First-principles data

With DFT-r2SCAN, we obtain for tetragonal Co5Ti4Y (space group P4/mmm, tetragonal) a formation enthalpy of -0.32 eV per atom. With DFT-r2SCAN, we obtain for hexagonal NbN (space group P-62m, hexagonal) a cell volume per atom of 11.5 Å³ per atom. In the lab, NbN (Fm-3m) shows a volume of 10.50 Å³/atom (diffraction). Calculations on C_i in orthorhombic CuPt2 (space group Pnma, orthorhombic) with DFT-r2SCAN (remark: sensitive to the k-mesh) yield a C binding energy (one added atom) of -2.03 eV. With r2SCAN+rVV10, we obtain for tetragonal Ta5Sb4 (space group I4/m, tetragonal) a formation enthalpy of -0.22 eV per atom. With DFT-r2SCAN, we obtain for orthorhombic FeV2Ge (space group Ama2, orthorhombic) a B_0 of 172 GPa. Calculations on orthorhombic YbCeSe3 (space group Cmcm, orthorhombic) with r2SCAN+rVV10 yield a formation enthalpy of -2.08 eV per atom. Calculations on cubic InEu3O (space group Pm-3m, cubic) with DFT-r2SCAN yield a ρ_calc of 7.61 g cm⁻³, a formation energy with respect to competing phases of -35 meV/atom, a crystal binding energy relative to isolated atoms of 3.88 eV per atom and a total density of states (TDOS) at E_F of 1.55 per eV per atom. Calculations on rhombohedral InScSe2 (0001) (space group R-3m, rhombohedral) with DFT-r2SCAN yield a surface formation energy of 0.09 J/m2. Calculations on trigonal V5Ba5O14 (space group P-3m1, trigonal) with r2SCAN+U (remark: the magnetic order is undecided) yield a net spin moment of 0.29 μB/atom. Calculations on monoclinic Zr3Cu2Tl2Se8 (space group C2/m, monoclinic) with DD-r2SCANH with spin-orbit coupling yield a DD-r2SCANH minimum direct gap minus fundamental gap of 0.10 eV. With r2SCAN+rVV10, we obtain for cubic Cu3Zr3O (space group Fd-3m, cubic) a B_0 of 160 GPa. Calculations on tetragonal ZnNi7Ca2P3 (001) (space group I-4m2, tetragonal) with DFT-r2SCAN yield a surface formation energy of 1.19 J/m2. With DFT-r2SCAN, we obtain for alpha-SrGeO3 a separation between the STH level and the top of the valence band of 2.15 eV and a self-trapping energy E_ST of a hole of 0.852 eV. With DFT-r2SCAN, we obtain for trigonal ZnBaO2 (space group P3_121, trigonal) a ρ_calc of 5.80 g cm⁻³, a formation energy with respect to competing phases of -11 meV/atom and a crystal binding energy relative to isolated atoms of 4.56 eV per atom. Calculations on tetragonal Co4Fe (space group I4/m, tetragonal) with DFT-r2SCAN yield a formation enthalpy of -0.08 eV per atom. With r2SCAN+rVV10, we obtain for tetragonal Rh2Se9Cl6 (space group I4_1/a, tetragonal) a shear modulus of elasticity of 9 GPa and a Young's modulus of 24 GPa. Calculations on U2CoGe2 (space group C2/m) with DFT-r2SCAN yield a cell volume per atom of 19.4 Å³ per atom. With r2SCAN+rVV10, we obtain for cubic PbCd3Ca4 (space group Im-3m, cubic) a B_0 of 39 GPa. Calculations on Ca3Bi2O (space group Pbam) with r2SCAN+rVV10 yield an area-weighted mean surface energy from the Wulff construction of 0.66 J/m2, a proportion of the equilibrium particle surface occupied by the dominant facet type of 35 %, an ECS flatness of 1.11, an elongation of the equilibrium morphology of 1.03, a degree of sphericity of the equilibrium crystal habit of 0.94 and a 5 nm particle formation energy of -1.469 eV per atom. Calculations on tetragonal SnZn2O4 (space group P4_322, tetragonal) with derived from HSE06, and from the study of doping limits (r2SCAN, against HSE06's band edges) yield an energy span from the hole-doping limit to the electron-doping limit of 2.30 eV. With DFT-r2SCAN, we obtain for monoclinic Ag3Pd6Ge (space group P2_1/m, monoclinic) a ρ_calc of 10.95 g cm⁻³, a formation energy with respect to competing phases of 19 meV/atom, a crystal binding energy relative to isolated atoms of 3.90 eV per atom and a total density of states (TDOS) at E_F of 0.38 per eV per atom. With DFT-r2SCAN, we obtain for orthorhombic GaNi3La3 (space group Cmcm, orthorhombic) a formation enthalpy of -0.40 eV per atom. Calculations on tetragonal Ni8Fe (301) (space group I4/mmm, tetragonal) with RPBE yield a DFT-RPBE adsorption energy E_ads of O of 0.148 eV. With DFT-r2SCAN, we obtain for α-AlCuCl4 a ρ_calc of 2.61 g cm⁻³, a formation energy with respect to competing phases of -9 meV/atom and a crystal binding energy relative to isolated atoms of 3.51 eV per atom. Calculations on monoclinic Al8Ca8O19 (110) (space group Cm, monoclinic) with DFT-r2SCAN yield a surface formation energy of 1.48 J/m2. Calculations on tetragonal BeZnSi2N4 (space group I-4, tetragonal) with an optimally tuned hybrid with spin-orbit coupling yield a theoretical VBM–CBM gap of 5.45 eV. Calculations on Fe17Ni12 (space group I-43m) with DFT-r2SCAN yield a net spin moment of 1.99 μB/atom. Calculations on triclinic Hf3CeO8 (1-12) (space group P-1, triclinic) with DFT-r2SCAN yield a surface formation energy of 1.15 J/m2. Calculations on tetragonal CdRb2SiSe4 (110) (space group I-42m, tetragonal) with r2SCAN+rVV10 (remark: about 2.4 eV more on a face of like energy) yield a semi-local DFT electron affinity (EA) of 0.62 eV and a depth of the valence band maximum below the vacuum level in semilocal DFT of 3.53 eV. Calculations on calcite CaCO3 (space group R-3c) with a fit to the RPA's screening (on r2SCAN's bands) yield an inverse screening length μ of 1.45 Å⁻¹. Calculations on the (22-1) surface of Ba2GeP2 (space group P21/c) with DFT-r2SCAN yield a surface formation energy of 0.53 J/m2. Calculations on the (100) surface of ZnSnSb2 (space group I-42d) with r2SCAN+rVV10 yield a surface formation energy of 0.69 J/m2.